Simulation summary

Rb3OI in Pm-3m | HISS+SOC | calculated E_gap: 2.29 eV
KIO3 (potassium iodate) in P63 | HISS | calculated E_gap: 6.58 eV [measured: KIO3 (P1): optical gap = 4.02 eV (single crystal, 298 K, optical absorption edge)]
WNi2Al in P4/mmm | HSE12+SOC | calculated E_gap: 0.00 eV
TiNb2MoN4 in Pmm2 | r²SCAN | calculated E_gap: 0.00 eV
ordered Hf0.5Zr0.5BiS in Imm2 | v2-sregTM | calculated E_gap: 0.00 eV
Ba2ZnH6 in P-3m1, +1.2% biaxial strain in the (0001) plane | DSH | calculated E_gap: 3.20 eV
Ca4N2Se in Cmcm | DD-r²SCANH | calculated E_gap: 2.19 eV
Cd3ZnTe4 in P-4m2 | r²SCAN | calculated E_gap: 1.24 eV
KAgB2O4 in Cm | HSE | calculated E_gap: 4.59 eV
ordered BeZnSe0.5S1.5 in C2 | DSH | calculated E_gap: 4.37 eV
NbHfB2 in Amm2 | PBEsol+DMFT | calculated E_gap: 0.00 eV
PdNiAuIn in P-1 | HSE | calculated E_gap: 0.00 eV
BaCu2InSn in I-4m2 | HSE | calculated E_gap: 0.00 eV
Ba2TlTaO6 in Fm-3m | r²SCAN-L | calculated E_gap: 2.63 eV
ordered Cd0.5Zn0.5S in P3m1 | evGW@r²SCAN | calculated E_gap: 2.95 eV
YIn2S3 in P-3m1 | HSE | calculated E_gap: 0.00 eV
2H-indium(III) arsenide, uniaxial strain ∥ [11-20]: +2% | vdW-DF3-opt2 | calculated E_gap: 0.00 eV [measured: InAs (wurtzite, P63mc): band gap = 0.44 eV (nanostructure, 300 K, polarized photocurrent spectroscopy)]
D022 VPt3 in I4/mmm, +1% biaxial strain in the (100) plane | r²SCAN | calculated E_gap: 0.00 eV
Ti4SnN2O in P-6m2 | PBEsol+DMFT | calculated E_gap: 0.00 eV
CuInSe2 (copper indium diselenide) in Pm, pressurized to 0.5 GPa | HSE06+D3(BJ) | calculated E_gap: 0.93 eV [measured: CuInSe2 (phase not stated) at ambient pressure: band gap = 1.05 eV (77 K, luminescence)]
Y3PTe2 in P-3m1 | r²SCAN | calculated E_gap: 0.00 eV
T′-phase lanthanum cuprate, (100) in-plane biaxial strain of -2.25%, no out-of-plane cell relaxation | DFT-LDA | calculated E_gap: 0.00 eV
CdTe (cadmium telluride) in Cmc21 | RS-DDH | calculated E_gap: 1.37 eV [measured: CdTe (phase not stated): band gap = 1.55 eV (77 K, direct)]
Nb2FePtSn2 in I-42d | DFT-LDA | calculated E_gap: 0.55 eV